DFT results

[PET-MAD-S 1.6 (machine-learned potential)] Ga5P3As2 in R3m (remark: without LO-TO splitting): ω_max(Γ) = 374 cm^-1
[SevenNet-0 (machine-learned potential)] MnPb3Se2Te2 in Pm (remark: not the ground state; without LO-TO splitting): ω_max(Γ) = 178 cm^-1
[r2SCAN] CaPbSn2O6 in P4/mmm (remark: without LO-TO splitting): ω_max(Γ) = 801 cm^-1
[MEAM (force field)] MnCo3Ni in R3m (remark: without LO-TO splitting): ω_max(Γ) = 276 cm^-1
[PET-OMAD-S (machine-learned potential)] InBN2 in P3m1 (remark: without LO-TO splitting): ω_max(Γ) = 1132 cm^-1
[PET-OMat-S (machine-learned potential)] MnGa2Al in Fm-3m (remark: not the ground state; without LO-TO splitting): ω_max(Γ) = 180 cm^-1
[PET-OMat-S+D3(BJ) (machine-learned potential)] SnPtS4 in P2/m, +1% biaxial strain in the (100) plane, other dimensions held (remark: without LO-TO splitting): ω_max(Γ) = 330 cm^-1
[PBE] Li2InAl in Fm-3m (remark: without LO-TO splitting): ω_max(Γ) = 337 cm^-1
[SevenNet-l3i5 (machine-learned potential)] B2 rhodium aluminide (remark: without LO-TO splitting): ω_max(Γ) = 251 cm^-1
[PBEsol] cubic strontium titanate in Pm-3m (remark: without LO-TO splitting): ω_max(Γ) = 535 cm^-1 [experiment: highest zone-centre phonon 546 cm⁻¹ (cubic perovskite, earlier experimental reports)]
[LDA] SiGe in R-3m, +3% (10-10) biaxial strain, out-of-plane dimension fixed (remark: without LO-TO splitting): ω_max(Γ) = 463 cm^-1 [experiment: Si0.5Ge0.5 (diamond-type random alloy, Fd-3m): highest zone-centre phonon 490 cm⁻¹ (film, 300 K, Raman scattering)]
[MACE-MPA-0 (machine-learned potential)] CdZnTe2 in R3m, (0001) in-plane biaxial strain of -0.75% (remark: without LO-TO splitting): ω_max(Γ) = 159 cm^-1
[vdW-DF-cx] AlB2-type TiB2 in P6/mmm (remark: without LO-TO splitting): ω_max(Γ) = 888 cm^-1
[r2SCAN] SrGaGeH in P3m1, (10-10) in-plane biaxial strain of +1% (remark: without LO-TO splitting): ω_max(Γ) = 1176 cm^-1
[PBEsol] hexagonal indium nitride, (0001) in-plane biaxial strain of +1% (remark: without LO-TO splitting): ω_max(Γ) = 552 cm^-1 [experiment: InN (F-43m): highest zone-centre phonon 457 cm⁻¹ (film, Raman scattering)]
[r2SCAN] Pb2CGe in P3m1 (remark: without LO-TO splitting): ω_max(Γ) = 449 cm^-1